With HSE06 hybrid DFT, we obtain for cadmium magnesium selenide (CdMgSe₂) (P4/mmm, No. 123) (keeping the CdMgS₂ lattice) (remark: without LO-TO splitting) a highest Γ-point phonon frequency of 250 cm^-1.
Calculations on MgNb2Ru3 (P4/mmm) with GGA-PBEsol (remark: without LO-TO splitting) yield a highest Γ-point phonon frequency of 339 cm^-1.
Experimentally, Te (P3221) at ambient pressure has a highest zone-centre phonon of 141 cm⁻¹ (Raman at room temperature). With PET-OMAD-S (machine-learned potential), we obtain for tellurium (Te) (R3̄, No. 148) (at p = 0.5 GPa) (remark: without LO-TO splitting) a highest Γ-point phonon frequency of 136 cm^-1.
With PET-OMat-S (machine-learned potential), we obtain for tungsten cobalt boride (WCo₂B₄) (Immm, No. 71) (remark: without LO-TO splitting) a highest Γ-point phonon frequency of 803 cm^-1.